{"compound": "tetragonal O6 Sc1 Sn2 Ta1", "space_group": "P4/mmm", "method": "MACE-MPA-0 (machine-learned potential)", "volume [Å³/atom]": 13.8}
{"compound": "cubic Fe3 Ge1", "space_group": "Pm-3m", "method": "GGA-PBE", "volume [Å³/atom]": 12.0, "measured": "Fe3 Ge1 (P63/mmc): volume 12.21 Å³/atom (diffraction)"}
{"compound": "HfVO4", "space_group": "Cm", "method": "GGA-PBEsol", "volume [Å³/atom]": 12.9}
{"compound": "TaVO5", "space_group": "P21/m", "system": "-2% uniaxial strain along [100]", "method": "r²SCAN", "volume [Å³/atom]": 12.7, "measured": "unstrained TaVO5 (Pnma): volume 16.19 Å³/atom (diffraction)"}
{"compound": "monoclinic Cu1 Ga1 I4", "space_group": "P2/m", "system": "P = 4.5 GPa", "method": "PBE+D3(BJ)", "volume [Å³/atom]": 26.7, "measured": "Cu1 Ga1 I4 (I-4) at ambient pressure: volume 35.91 Å³/atom (diffraction)"}
{"compound": "α-Li3N", "system": "(0001) biaxial strain, ε = -0.5%", "method": "PET-OMAD-S+D3(BJ) (machine-learned potential)", "volume [Å³/atom]": 10.1, "measured": "unstrained Li3N (P6/mmm): volume 11.36 Å³/atom (diffraction)"}
{"compound": "beta-SnSe", "space_group": "Cmcm", "method": "LDA", "volume [Å³/atom]": 25.1, "measured": "SnSe (Fm-3m): volume 27.27 Å³/atom (diffraction)"}
{"compound": "Ga1 N1", "system": "(0001) biaxial strain, ε = +1.5%", "method": "GGA-PBE", "volume [Å³/atom]": 12.2, "measured": "unstrained Ga1 N1 (P63mc): volume 11.52 Å³/atom (diffraction)"}
{"compound": "hexagonal Al1 Cu1", "space_group": "P-6m2", "system": "uniaxial [0001] strain of -0.75%", "method": "EAM (force field)", "volume [Å³/atom]": 12.8, "measured": "unstrained Al1 Cu1 (C2/m): volume 14.03 Å³/atom (diffraction)"}
{"compound": "RuNiSi4", "space_group": "P4/mmm", "method": "SevenNet-l3i5 (machine-learned potential)", "remark": "doubtful: it relaxed to a cell whose proportions differ from the given one's by over 8%", "volume [Å³/atom]": 14.2}
{"compound": "tetragonal C2 Ta1 Ti1", "space_group": "P4/mmm", "method": "r²SCAN", "volume [Å³/atom]": 10.7}
{"compound": "NiSe", "space_group": "Fm-3m", "method": "PET-OMAD-S (machine-learned potential)", "volume [Å³/atom]": 14.7, "measured": "NiSe (P63/mmc): volume 15.51 Å³/atom (diffraction)"}
{"compound": "trigonal ordered Ge0.125Si0.875C", "space_group": "P3m1", "system": "uniaxial [0001] strain of -2.25%", "method": "GFN1-xTB (tight binding)", "volume [Å³/atom]": 11.2}
{"compound": "Sr2ZrSnS6", "space_group": "P-3m1", "system": "at 4.5 GPa", "method": "GGA-PBEsol", "volume [Å³/atom]": 21.7}
{"compound": "TaNb2CO2", "space_group": "Cm", "system": "+0.5% uniaxial strain along [010]", "method": "GGA-PBE", "volume [Å³/atom]": 11.4}
{"compound": "GaP", "space_group": "R-3m", "system": "at 8 GPa", "method": "MACE-MPA-0 (machine-learned potential)", "volume [Å³/atom]": 19.0, "measured": "GaP (F-43m) at ambient pressure: volume 20.24 Å³/atom (diffraction)"}
{"compound": "KAgPdBr4", "space_group": "Pmmm", "method": "r²SCAN+SOC", "volume [Å³/atom]": 29.9}
{"compound": "L12 Pd3Au", "method": "PET-OMAD-S (machine-learned potential)", "volume [Å³/atom]": 15.1}
{"compound": "orthorhombic Al8 Co3 Dy1 Er2", "space_group": "Immm", "method": "GGA-PBE", "volume [Å³/atom]": 17.5}
{"compound": "monoclinic ordered Hf0.25Zr0.25Ti0.5S2", "space_group": "P2/m", "method": "r²SCAN+D3(BJ)", "volume [Å³/atom]": 20.8}
{"compound": "Li5VO4", "space_group": "Pmn21", "method": "PBE+U", "volume [Å³/atom]": 9.6}
{"compound": "trigonal As2 Ga2 In1 Sb1", "space_group": "P3m1", "method": "PET-OMAD-S (machine-learned potential)", "volume [Å³/atom]": 26.5}
{"compound": "tetragonal Cd1 Ge1 O3 Zn1", "space_group": "P4mm", "method": "r²SCAN+rVV10", "volume [Å³/atom]": 14.1}
{"compound": "hexagonal Al1 As2 B1", "space_group": "P-6m2", "method": "r²SCAN+rVV10", "remark": "doubtful: it relaxed to a cell whose proportions differ from the given one's by over 8%", "volume [Å³/atom]": 23.1}